formula & symmetry & case & theory & remark & result & measured \\
\hline
2H delafossite AuAlO$_{2}$ & - & - & DFT (LDA) & - & heat of formation -2.19 eV/atom & - \\
ordered Mg$_{0.25}$Cd$_{0.25}$Zn$_{0.5}$S & Amm2, #38 & - & vdW-DF2 & - & heat of formation -1.10 eV/atom & - \\
Co3Al2Ge & Cmmm & - & hybrid DFT (HSE06) & - & calculated band gap 0.00 eV & - \\
HfSnO4 & Pmmm & - & DFT (PBEsol) & without LO-TO splitting & highest phonon wavenumber at q = 0 (without LO–TO splitting) 785 cm⁻¹ & - \\
ZnSe & Fm-3m & - & HSE03 & without LO-TO splitting & highest phonon wavenumber at q = 0 (without LO–TO splitting) 37 cm⁻¹ & ZnSe (zinc blende, F-43m): highest zone-centre phonon 205 cm⁻¹ (powder, 300 K, Raman scattering) \\
Ba$_{2}$GaNbO$_{6}$ & I4/mmm, #139 & constrained to the Sr$_{2}$GaNbO$_{6}$ lattice & DD-RSH-CAM+SOC & - & calculated direct band gap 6.231 eV & - \\
KCoS$_{2}$ & R3m, #160 & - & hybrid DFT (HSE06) & - & electron effective mass m* 0.52 mₑ & - \\
Sn$_{2}$PbSi & I$\bar{4}$2d, #122 & -1% axial strain in the [110] direction & DFT (r2SCAN) & - & lowest zone-centre optic mode frequency (negative when imaginary) 34.26 cm⁻¹ & - \\
Hf$_{8}$Rh$_{2}$AgAu & I4/mmm, #139 & - & DFT (PBEsol) & - & cell volume per atom 19.1 Å^3/atom & - \\
SrAg$_{2}$PtGe & I4mm, #107 & - & PET-OMat-S (machine-learned potential) & without LO-TO splitting & highest phonon wavenumber at q = 0 (without LO–TO splitting) 232 cm⁻¹ & - \\
LuScIn$_{2}$N$_{4}$ & P2/m, #10 & - & PET-OMAD-S (machine-learned potential) & - & lowest zone-centre optic mode frequency (negative when imaginary) 117.1 cm⁻¹; lattice thermal conductivity at 300 K, averaged over x, y and z 7.008 W m-1 K-1; average lattice thermal conductivity of the isotopically pure crystal at 300 K 7.012 W m-1 K-1 & - \\
LaCuN & P4$_{2}$/mmc, #131 & - & hybrid DFT (HSE06) & - & density of states within about 0.2 eV of the Fermi energy 0.489 states/eV per atom & - \\